DFT results

When hexagonal SrPd2Pt3 (P6/mmm) is calculated with r2SCAN, the cell volume per atom is 18.5 Å3/atom.
When δ-Ni5Ga3 is calculated with r2SCAN, the cell volume per atom is 11.5 Å3/atom. Measurements on it find a volume of 11.92 Å³/atom (diffraction).
When orthorhombic BaIn2Se4 (Fddd) is calculated with HSE06, the cell volume per atom is 32.1 Å3/atom.
We ran r2SCAN on double perovskite Ba2MgTeO6 and found that its cell volume per atom is 13.5 Å3/atom.
We ran HSE06 on monoclinic Cu2ZnSiSe3S (Pc) and found that its cell volume per atom is 20.7 Å3/atom.
We ran r2SCAN+rVV10 on chalcopyrite zinc tin arsenide and found that its cell volume per atom is 25.0 Å3/atom. When ZnSnAs2 (I-42d) is measured, the volume is 25.04 Å³/atom (diffraction).
When orthorhombic Ti2Zn2In (Cmmm) is calculated with r2SCAN+rVV10, the cell volume per atom is 16.3 Å3/atom.
When tetragonal Ta2VB2 (P4/mbm) is calculated with r2SCAN, the cell volume per atom is 11.6 Å3/atom.
We ran r2SCAN on LiCu2S2 (P-3m1) and found that its cell volume per atom is 15.3 Å3/atom.
We ran HSE06 on monoclinic Ba2LaTaO6 (C2/m) and found that its cell volume per atom is 16.1 Å3/atom.
We ran r2SCAN on orthorhombic Ba2DyCu2CoO7 (Ima2) and found that its cell volume per atom is 13.9 Å3/atom.
When monoclinic GdScGe2O7 (C2) is calculated with r2SCAN, the cell volume per atom is 13.2 Å3/atom.
We ran HSE06 on monoclinic niobium pentoxide (C2/m) and found that its cell volume per atom is 17.8 Å3/atom. Measurements on Nb2O5 (C2/c) find a volume of 11.91 Å³/atom (diffraction).
When tetragonal ordered CdSn0.5Ge0.5P2 (I-4) is calculated with r2SCAN+rVV10, the cell volume per atom is 23.7 Å3/atom.
When BiGa7Rh8F48 (R-3) is calculated with r2SCAN0, the cell volume per atom is 11.9 Å3/atom.
When tetragonal Ga2SiSe (I-42d) is calculated with HSE06, the cell volume per atom is 23.4 Å3/atom.